ordered Bi<sub>2</sub>S<sub>0.5</sub>Se<sub>0.5</sub>Te<sub>2</sub> in C2/m, #12, at 8 GPa / DFT-LDA / volume: 27.4 Å³/atom
zinc-blende CdSe, -1% uniaxial strain along [110] / DFT-LDA / volume: 27.1 Å³/atom [measured: unstrained CdSe (P63mc): volume 28.05 Å³/atom (diffraction)]
Ta<sub>2</sub>N in P-31m, #162 / DFT (PBEsol) / volume: 13.1 Å³/atom
InGa7S8 in P3m1 / SevenNet-0+D3(BJ) (machine-learned potential) / volume: 21.9 Å³/atom
BaAl<sub>2</sub>ZrO<sub>6</sub> in P4/mmm, #123 / r2SCAN meta-GGA / volume: 10.5 Å³/atom
ordered W<sub>0.5</sub>Mo<sub>0.5</sub>S<sub>1.5</sub>Se<sub>0.5</sub> in P3m1, #156, -0.8% biaxial strain in the (0001) plane / PET-OMAD-S+D3(BJ) (machine-learned potential) / volume: 16.7 Å³/atom
MgB<sub>2</sub>H<sub>8</sub> in P4<sub>2</sub>nm, #102, -0.5% biaxial strain in the (100) plane / r2SCAN+D4 / volume: 8.3 Å³/atom
Sr<sub>2</sub>PtTeO<sub>6</sub> in I4/m, #87, at 6 GPa / PET-MAD-S 1.6 (machine-learned potential) / volume: 13.0 Å³/atom